| Compound | Space group | Case | Method | Remark | Result | experiment |
|---|---|---|---|---|---|---|
| Li4Mg2GaAl | P-4m2 | - | phonons alone in r2SCAN, at 300 K | - | electron MFP at 300 K from r²SCAN 14.7 nm | - |
| Mg4V6N12Te | I-43m | (110) surface | DFT (r2SCAN) | - | IP 5.70 eV | - |
| beta-PdCu | - | (2 1 1) surface | DFT (r2SCAN) | - | work function φ 4.78 eV | - |
| Co-Ni-Cu-Ga compound Co₆Ni₈CuGa | No. 139 | - | DFT-PBEsol | - | electrical resistivity due to phonon scattering at 300 K along the least resistive direction 3.82 μΩ-cm; mean current spin polarization ⟨P⟩ (e-ph scattering only) 93 %; magnitude of the mean spin polarization P of the phonon-limited conductivity 93 %; largest phonon-limited transport spin polarisation along any direction 93 % | - |
| Ba₄ZrO₆ (barium zirconium oxide) | No. 167 | - | DFT (r2SCAN) | - | lattice thermal conductivity κa at 300 K from r2SCAN BTE calculations 1.76 W m⁻¹ K⁻¹; lattice contribution to the thermal conductivity along b at 300 K (Boltzmann transport, r2SCAN meta-GGA) 1.76 W m⁻¹ K⁻¹; lattice thermal conductivity along the c axis at 300 K (BTE, r2SCAN) 2.69 W m⁻¹ K⁻¹; phonon mean free path at which the normalized cumulative κL reaches 0.5 (BTE with r2SCAN, T = 300 K) 12.2 nm; isotopically pure average lattice thermal conductivity at 300 K (r2SCAN, BTE) 2.07 W m⁻¹ K⁻¹; proportion of heat-carrying phonon scattering due to four-phonon interactions in an r2SCAN BTE calculation at 300 K 10.0 % | - |
| SrZnO2 | Pnma | - | DFT (r2SCAN) | - | V/N 13.8 Å^3/atom | volume = 13.90 Å³/atom (diffraction) |
| Ba₂PtIn₂As₃ (barium platinum indium arsenide) | No. 187 | (112̄0) surface | r2SCAN+rVV10 | - | surface energy γ 0.86 J/m2 | - |
| Li₂SrZr₂N₄ (lithium strontium zirconium nitride) | No. 166 | temperature: 300, bands: hse06, carriers: electrons, doping: 19 | strained cells' stresses (r2SCAN) | - | longitudinal elastic modulus (AMSET input) 310 GPa | - |
| sulvanite-type copper vanadium telluride | - | temperature: 300, mass of: V, mass: 180.9 | Boltzmann equation in r2SCAN, with V's mass set to 180.9 | - | off-diagonal share of the phonon thermal conductivity at 300 K from r2SCAN Boltzmann transport with one atomic species assigned a different mass 0.81 %; four-phonon contribution to the total scattering rate of heat-carrying phonons at 300 K with one element's mass modified (BTE, r2SCAN) 8.9 %; mean free path Λ50 at which the normalized cumulative κ_lat reaches 0.5 (r²SCAN BTE, one element's mass modified, T = 300 K) 109.1 nm; BTE-calculated LTC along the a axis at 300 K using r2SCAN with one element assigned a different mass 5.82 W m⁻¹ K⁻¹; phonon thermal conductivity along the b axis at T = 300 K from r²SCAN Boltzmann transport calculations with the mass of one atomic species modified 5.82 W m⁻¹ K⁻¹; κph ∥ c (300 K, phonon BTE, DFT-r2SCAN, modified mass for one element) 5.82 W m⁻¹ K⁻¹ | - |
| Fe₃RuS₈ (iron ruthenium sulfide) | No. 10 | temperature: 300 | Boltzmann equation in r2SCAN+rVV10 | - | mean phonon thermal conductivity κph at 300 K calculated using r2SCAN with van der Waals corrections 37.0 W m⁻¹ K⁻¹; lattice thermal conductivity along the least conductive direction at 300 K (BTE, r2SCAN) 34.04 W m⁻¹ K⁻¹; max/min LTC anisotropy at 300 K (DFT-r2SCAN + BTE) 1.19; r2SCAN BTE mode-averaged phonon linewidth normalized by frequency at 300 K 0.20 %; proportion of κL due to wave-like phonon tunnelling at 300 K (Boltzmann equation, r2SCAN) 0.00 % | - |
| Nd₄Zn₁₂PbSnGe₄ | No. 6 | (1 2 1) surface | DFT (r2SCAN) | - | surface energy γ 0.86 J/m2 | - |
| Sc₂CBr | No. 166 | - | DFT (r2SCAN) | - | net magnetic moment μ 0.00 μB per atom | - |
| CuPdO₂ (copper palladium oxide) | No. 131 | - | r2SCAN+U | - | V/N 11.7 Å^3/atom | - |
| LiPdAg6 | Fm-3m | (110) surface | DFT (r2SCAN) | - | surface energy γ 1.09 J/m2 | - |
| Ta₂O₃F₃ | No. 53 | - | DFT (r2SCAN) | the magnetic order is undecided | highest magnetic moment on any atom 0.15 Bohr magnetons; magnetic polarization J 0.00 T; modulus of the electron spin polarization P(EF) 0.00 %; FM stabilisation energy against the most favourable competing order -10.5 meV per magnetic atom | - |
| AuInSiTe₄ | No. 82 | temperature: 900, bands: hse06, doping: 19 | r2SCAN's bands fitted to HSE06's (with spin-orbit coupling) | - | HSE06+SOC band gap of the bands used (negative for band overlap) 1.31 eV | - |
| Mo2Re2N | R-3m | - | vdW-DF-cx | - | V/N 12.9 Å^3/atom | - |
| NaMg₅CdInO₈ | No. 1 | - | hybrid DFT (HSE06) | - | calculated min. direct gap 4.44 eV | - |
| GeSeS | No. 24 | - | r2SCAN+rVV10 | - | net magnetic moment μ 0.00 μB per atom | - |
| Li₇CN₂ | No. 123 | - | r2SCAN, from the Fermi surface | - | directionally averaged Drude plasma energy 2.51 eV | - |
| bismuth platinate pyrochlore | - | - | DFT (r2SCAN) | - | density ρ 10.79 g/cm^3; signed distance to the hull of all other phases (positive above) 11 meV per atom; energy of cohesion 4.23 eV atom⁻¹ | - |
| Ti₁₅MoN₁₇Br₁₅ | No. 99 | - | DFT (r2SCAN) | - | net magnetic moment μ 0.00 μB per atom | - |
| SbTe | No. 225 | - | r2SCAN+rVV10 | - | intermediate principal plasma energy normalized to the largest 1; flat-surface absorptance averaged over the solar spectrum 7 %; plasmonic quality factor −ε1/ε2 at 350 nm 3.95; reflectance at 350 nm 86 %; reflectance difference between polarizations at 350 nm 0 points | - |
| aluminum monosulfide | No. 166 | temperature: 300 | r2SCAN+rVV10 | - | lattice thermal conductivity along the c axis at 300 K (BTE, r2SCAN) 2.99 W m⁻¹ K⁻¹ | - |